DFT results

tetragonal Sr₅Si₂Bi in I4/mcm, no. 140 by r2SCAN+rVV10 => volumetric mass density 4.36 g/cc, energy above the lowest-energy combination of other phases -31 meV/atom, E_coh per atom 3.47 eV per atom, DOS at EF 0.05 per eV per atom
monoclinic Pd₄AuB(302̄) slab in C2/m, no. 12 by r2SCAN => surface formation energy 1.51 J/m²
Cd2Si2AsP3 in C2, (101) surface by r2SCAN => surface formation energy 0.78 J/m²
Sr2Ag5Zn5 in Pmmm by r2SCAN => V/N 19.9 Å³ per atom
orthorhombic CaGa₂S₄ in Cccm, no. 66 by r2SCAN => V/N 22.2 Å³ per atom; vs experimental value: CaGa2S4 (P21/c): volume 22.55 Å³/atom (270 K, diffraction)
zincblende GaP by r2SCANh => formation energy -0.55 eV per atom; vs experimental value: formation enthalpy -24.8 kcal/mol (sphalerite, 298 K, from cell with red phosphorus, emf)
FeB-type TiSi in Pnma, no. 62 by r2SCAN => product λ⟨ω²⟩ of EPC constant and mean square phonon frequency in r2SCAN, with any SOC correction 141 meV², logarithmic average phonon frequency ω_log in r2SCAN, including any spin-orbit correction 30.0 meV
Tb2Cr2C3 in C2/m by r2SCAN => volumetric mass density 8.01 g/cc, energy above the lowest-energy combination of other phases -11 meV/atom, DOS at EF 0.43 per eV per atom
hexagonal CaGa₂P₂ in P6₃/mmc, no. 194 by HSE06 => theoretical E_gap 0.80 eV
hexagonal Al₄Te₃S in P6₃mc, no. 186 by r2SCAN+rVV10 => V/N 28.8 Å³ per atom
pyrochlore Y₂Ti₂O₇ in Fd3̄m, no. 227 by HSE06 => magnetization M 0.00 Bohr magnetons per atom
MgGa2GeN4 in I-42m, (102) surface by r2SCAN+rVV10 => IP 5.30 eV
rhombohedral Ra₂CuO₂Cl in R3̄m, no. 166 by r2SCAN+U+rVV10 => V/N 26.7 Å³ per atom
orthorhombic NaGe₂N₃ in Cmc2₁, no. 36 by r2SCAN+rVV10 => formation energy -0.40 eV per atom
monoclinic AgMg₂InS₄ in Cm, no. 8 by HSE06 => V/N 23.7 Å³ per atom
orthorhombic Mn₂VO₅ in Pnma, no. 62 by r2SCAN (remark: the magnetic order is undecided) => largest atomic magnetic moment 4.03 μB, magnetic polarization J 0.12 T, energy gain of the FM state over the most stable alternative spin configuration -22 meV per magnetic atom
double perovskite La₂MgMnO₆, temperature: 300, grain: 20 by Boltzmann equation in r2SCAN+U (remark: without scattering by spins) => directionally averaged κL at 300 K (BTE, r2SCAN+U) 3.81 W/(m·K), lattice thermal conductivity along the least conductive direction at 300 K (BTE, r2SCAN+U) 3.15 W/(m·K), lattice thermal conductivity anisotropy κ_max/κ_min at 300 K (r2SCAN+U, BTE) 1.36, orientationally averaged lattice contribution to the thermal conductivity for a crystallite size of 20 nm at 300 K (DFT+U, r2SCAN functional) 2.09 W/(m·K)
monoclinic Pt₂PdSi in C2/m, no. 12 by r2SCAN => modulus of rigidity 60 GPa, Young's modulus of elasticity 163 GPa
LiNbO3-type ZnTiO₃ in R3c, no. 161 by HSE06 => magnetization M 0.00 Bohr magnetons per atom
sulvanite-type Cu₃TaSe₄ in P4̄3m, no. 215 by r2SCAN+rVV10 => compression modulus 41 GPa
cubic LaIn₃ in Pm3̄m, no. 221, spin-orbit: if heavy by anisotropic Eliashberg theory in r2SCAN => Tc (anisotropic Eliashberg, r2SCAN, any SOC correction included) 1.5 K
ThCr2Si2-type YIr₂Si₂(105) slab by r2SCAN => surface formation energy 1.90 J/m²
MgNiBr4 in C2/m, carriers: electrons by HSE06 with spin-orbit coupling where it matters, at 300 K (remark: without spin-orbit coupling) => electron density-of-states effective mass (HSE06) 11.58 m_0
tetragonal LaBiO₂I₂ in P4mm, no. 99 by r2SCAN => V/N 26.6 Å³ per atom